DFT results

Crystal	Space group	Case	Theory	Result	expt.
AgMg2GaS4	I-42m	-	strained cells' stresses (r²SCAN+rVV10)	longitudinal modulus M passed to AMSET 93 GPa	-
Sc3Mo4	I4/mmm	-	DFT (PBEsol)	atomic volume 18.1 Å3/atom	-
orthorhombic HgBaS₂	Pmc2₁, no. 26	temperature: 50	DFT (r2SCAN)	lattice thermal conductivity κL in the c direction at 50 K from the phonon BTE with the r2SCAN functional 7.29 W/m·K	-
monoclinic MnSb2S4	C2/m	-	r²SCAN+rVV10	bulk modulus 30 GPa	-
In2AlN3	Cmc21	-	Boltzmann equation in r²SCAN	coherence fraction κC/(κP + κC) at 300 K from r2SCAN BTE calculations 0.00 %; ratio of κL in the most conductive direction to that in the least conductive at 300 K (Boltzmann transport, r²SCAN) 1.17; lattice contribution to the thermal conductivity along the least conducting axis at 300 K, calculated by solving the BTE with the r²SCAN functional 44.94 W/m·K; average phonon broadening relative to mode frequency at 300 K from the BTE with the r2SCAN functional 0.40 %; r2SCAN direction-averaged lattice thermal conductivity κL at 300 K 49.53 W/m·K	-
monoclinic Sc₂CaTe₄	C2/m, no. 12	temperature: 300	DFT (r2SCAN)	lattice thermal conductivity κL in the c direction at 300 K from the phonon BTE with the r2SCAN functional 2.93 W/m·K	-
monoclinic Fe₈Si	C2/m, no. 12	-	Meep, on r²SCAN	dense L/S contrast of the mask 95.8 %; mask-induced best-focus difference between two pitches 7.9 nm	-
In2MoO6	P42/mnm	(110) surface	r²SCAN+rVV10	valence band maximum below the vacuum level 7.29 eV	-
orthorhombic ZrSc₂N₂	Immm, no. 71	-	DFT (r2SCAN)	crystallographic density Dx 4.88 g/cc; E_hull (compound itself excluded from the hull) 70 meV per atom; N(EF) 0.51 per eV per atom	-
L21 AlHfNi₂	-	-	DFT-LDA	formation energy -0.66 eV atom⁻¹	formation enthalpy = -232.8 kJ/mol (high-temperature direct synthesis calorimetry)
hexagonal GaCo₃Ge₂	P6/mmm, no. 191	(20-21) surface plane	DFT (r2SCAN)	E_surf 1.67 J/m^2	-
Si2TeSe	Pm	-	DFT (PBEsol)	modulus of elasticity in shear 32 GPa; Young's modulus 78 GPa	-